Simulation summary

Within GGA-PBEsol, tetragonal ordered Sn$_{0.25}$Si$_{0.75}$O$_{2}$ (space group P$\bar{4}$m2, #115) (remark: doubtful) is found to have a hole mass (harmonic mean over directions) of 2.323 m_e. Neutral interstitial H (H$_{\mathrm{i}}$) in rhombohedral Y$_{8}$GeAs$_{3}$Te$_{3}$ (space group R$\bar{3}$m, #166) (supercell size: 30 atoms, reference: pure elements) was studied in r2SCAN+SOC (remark: doubtful: it includes the strain energy of another functional's geometry), where its formation energy equals -0.59 eV. Within GW (G0W0@HSE06), orthorhombic ordered Mg$_{0.5}$Cd$_{0.5}$Te (space group Pmc2$_{1}$, #26) is found to have a theoretical widest gap near the Fermi level of 2.696 eV and a theoretical gap between filled and empty levels of 2.696 eV. the (11$\bar{2}$0) hexagonal ZnAu$_{3}$ surface (space group P$\bar{6}$m2, #187) (7.3 Å thick film) was studied in HSE06, where its theoretical band gap equals 0.00 eV. the (0 1 0) monoclinic SnZnBa$_{2}$ surface (space group P2$_{1}$/m, #11) (7.2 Å thick film) was studied in HSE06, where its ionization energy equals 2.80 eV. the (1 1 0) tetragonal BiRuSc$_{2}$ surface (space group P4/mmm, #123) (4.6 Å thick film) was studied in EV93, where its work function equals 3.51 eV. A neutral P vacancy (VP) in monoclinic SrGeP$_{2}$O$_{8}$ (space group C2/c, #15) (supercell size: 48 atoms, reference: pure elements) was studied in r²SCAN, where its formation energy equals 12.73 eV. Within r²SCAN, an In atom occupying a Pb lattice site (InPb) (site 1 of 2) in rhombohedral Pb$_{2}$ScLiO$_{6}$ (space group R3, #146) (x_In = 7.14%) is found to have a lattice constant a of 5.455 Å, a lattice constant c of 14.59 Å, a mean distance from the doped site to its 6 nearest neighbours of 2.183 Å and a change in volume per atom of -0.174 %. Within HSE06, the (1 1 0) tetragonal CuHf$_{3}$ surface (space group P4/mmm, #123) (11.0 Å thick film) is found to have a work function of 3.95 eV. the (10$\bar{1}$0) hexagonal GaRuMg$_{2}$ surface (space group P6$_{3}$/mmc, #194) (7.5 Å thick film) was studied in r2SCAN+SOC (remark: doubtful: it includes the strain energy of another functional's geometry), where its surface energy equals 1.54 J/m². the (1 0 0) tetragonal ScYSb surface (space group P4/nmm, #129) (8.6 Å thick film) was studied in GGA-PBEsol, where its surface energy equals 1.30 J/m². Within r2SCAN+rVV10, the (100) surface of Rh3Sn (space group I4/mmm) (4.0 Å film) is found to have a density of states within about 0.2 eV of the Fermi level of 1.500 states/eV per atom. Within GGA-PBEsol, a (100) slab of BiMgCa (approximately 9 Å thick, indexed in the ordered unit cell, with Ba on the outermost Ca sites) is found to have a work function of 3.15 eV. The (0 1 0) face of monoclinic scandium aluminate (ScAlO$_{3}$) (space group P2$_{1}$/m, #11) (9.7 Å thick film) was studied in HSE06, where its surface energy equals 1.58 J/m². The (001) surface of CuMoO4-III (space group P-1) (11.6 Å film) was studied in r²SCAN (remark: not the ground state; doubtful: two programs disagree under PBEsol), where its magnetic moment equals 0.17 μB per atom. Measurements on undoped PbO (tetragonal alpha-PbO, P4/nmm) find a band gap of 1.9 eV (optical measurement). Within r²SCAN, an Ag atom occupying a Pb lattice site (AgPb) in alpha-lead(II) oxide (space group P4/nmm, #129) (x_Ag = 6.25%) is found to have a theoretical widest gap near the Fermi level of 0.649 eV and a theoretical gap between filled and empty levels of 0.649 eV. A Ge atom occupying a Bi lattice site (GeBi) (next to 2 S and 4 Te) in a sheet of Bi$_{2}$Sb$_{4}$S$_{4}$Te$_{5}$ (1 out of 4) was studied in HISS (remark: doubtful), where its net spin moment of the cell equals 1 μB. The (100) surface of NaAg4Cl5 (space group I4/mmm) (7.7 Å film) was studied in GGA-PBEsol, where its ionization energy equals 5.47 eV. Within GGA-PBEsol, a Si atom occupying a Ge lattice site (SiGe) in cubic Ir$_{7}$Sc$_{4}$Ge$_{6}$ (space group Im$\bar{3}$m, #229) (1 out of 12) is found to have a substitution energy of -0.63 eV. Within GGA-PBEsol, an Ag atom occupying a Pd lattice site (AgPd) in tetragonal PdNb$_{2}$ (space group P4/nmm, #129) (1 out of 8) is found to have a density of states within about 0.4 eV of the Fermi level of 0.829 states/eV per atom. A freestanding sheet of monoclinic ordered Hf$_{0.4}$Zr$_{0.4}$Ti$_{0.2}$Se$_{2}$ (space group Cm, #8) (1 monolayer) was studied in HSE06+D3, where its cleavage energy equals 0.25 J/m². Within OFR2, Pb substituting for Sc in BaSc2O4 (space group I41/amd) (1 in 8) (remark: doubtful) is found to have a net spin moment of the cell of 0.499 μB and a largest spin moment on one atom of 0.101 μB. MgHf3Pd4 (space group P4/mmm) was studied in GGA-PBEsol, where its density of states within about 0.4 eV of the Fermi level equals 0.822 states/eV per atom. The (010) surface of TiCo3Al2 (space group Cmmm) (6.1 Å film) was studied in GGA-PBEsol, where its work function equals 4.74 eV. Within HSE06, monoclinic FeCaSbO$_{5}$ (space group C2/c, #15) is found to have a theoretical widest gap near the Fermi level of 4.073 eV, a theoretical gap between filled and empty levels of 4.073 eV and a largest spin moment on one atom of 3.962 μB. Within GGA-PBEsol, the (0 1 0) monoclinic WScN$_{3}$ surface (space group P2$_{1}$/m, #11) (6.9 Å thick film) is found to have an electron affinity of 3.16 eV. Within GGA-PBEsol, orthorhombic Y$_{2}$SSe$_{2}$ (space group Immm, #71) is found to have a transverse speed of sound in a polycrystal of 2.386 km/s and an elastic Debye temperature of 264.2 K. Within HSE06, the (0 1 0) orthorhombic CsH$_{2}$I surface (space group Pmmn, #59) (11.1 Å thick film) is found to have an ionization energy of 5.78 eV. tetragonal Al$_{6}$FeMnSc$_{8}$ (space group I4/mmm, #139) was studied in r²SCAN, where its formation energy equals -0.40 eV per atom. Within GGA-PBEsol, the (10-10) surface of CaScSe2 (space group R-3m) (4.5 Å film) is found to have a density of states within about 0.2 eV of the Fermi level of 0.750 states/eV per atom. A Ga atom occupying a Mg lattice site (GaMg) in akimotoite (magnesium metasilicate) (space group R$\bar{3}$, #148) (1 out of 14) was studied in r²SCAN (remark: doubtful: the cell isn't fully relaxed), where its substitution energy equals 5.30 eV. Within BEEF-vdW, a (100) slab of AlIr$_{4}$ (~9 Å slab cut parallel to {310} of the cubic parent structure, with Cu occupying the outermost Ir sites) is found to have a density of states within about 0.2 eV of the Fermi level of 0.897 states/eV per atom.